r2SCAN predicts that orthorhombic Tl2LiAgBr2Cl2 (space group Pmm2, orthorhombic) has a volume of 28.3 Å³/atom.
r2SCAN predicts that Co5Pd2 (space group C2/m) has a volume of 12.1 Å³/atom.
PET-OMat-S (machine-learned potential) predicts that monoclinic InAl5PAs5 (space group Cm, monoclinic) has a volume of 24.0 Å³/atom.
PBEsol predicts that cubic Ti6TeSe (space group Pm-3, cubic) has a volume of 16.1 Å³/atom.
TM gives rhombohedral CsRb2Ag3As2 (space group R-3m, rhombohedral) a volume of 29.4 Å³/atom.
SG4 predicts that orthorhombic Y3Sn3Ge (space group Cmcm, orthorhombic) has a volume of 25.3 Å³/atom.
r2SCAN gives cubic NiPt3Cu12 (space group Im-3m, cubic) a volume of 12.2 Å³/atom.
MACE-MPA-0 (machine-learned potential) gives CaNi2Cu4 (space group I4/mmm) a volume of 13.9 Å³/atom.
HSE06 gives orthorhombic LiTiAlGa (space group Pmm2, orthorhombic) a volume of 15.1 Å³/atom.
r2SCAN gives orthorhombic LaAlO3 (space group Imma, orthorhombic) a volume of 10.9 Å³/atom. Measurements on LaAlO3 (Pm-3m) find a volume of 11.08 Å³/atom (diffraction).
mBEEF predicts that HfTa3Sb4 (space group R3) has a volume of 19.6 Å³/atom.
PBEsol gives tetragonal Ba3In2O5Se (space group P4/mmm, tetragonal) a volume of 18.5 Å³/atom.
HSE06 gives monoclinic Au4Ag3Cd2 (space group C2/m, monoclinic) a volume of 18.1 Å³/atom.
EAM (force field) gives monoclinic Mg4Ni3Cu (space group C2/m, monoclinic) a volume of 16.9 Å³/atom.
r2SCAN gives monoclinic V10CuAu (space group C2/m, monoclinic) a volume of 13.4 Å³/atom.
rev-vdW-DF2 gives monoclinic Sn2AsSe2 (space group C2/m, monoclinic) a volume of 25.4 Å³/atom.